DFT results

[PET-OMAD-S+D3(BJ) (machine-learned potential)] MgO (magnesium oxide), under 20 GPa: cell volume per atom = 8.3 Å^3/atom [experimental value: MgO (Fm-3m) at ambient pressure: volume = 9.35 Å³/atom (300 K, diffraction)]
[PBEsol] trigonal Ni4Cu5Sn3 (P3m1, trigonal): cell volume per atom = 13.1 Å^3/atom
[MACE-MPA-0 (machine-learned potential)] orthorhombic CoNiGe2 (Pmc2_1, orthorhombic), [010] axis strained uniaxially by +0.5%: cell volume per atom = 13.5 Å^3/atom
[PBE] HfZrO4 (P-4m2), +1% biaxial strain in the (001) plane: cell volume per atom = 11.6 Å^3/atom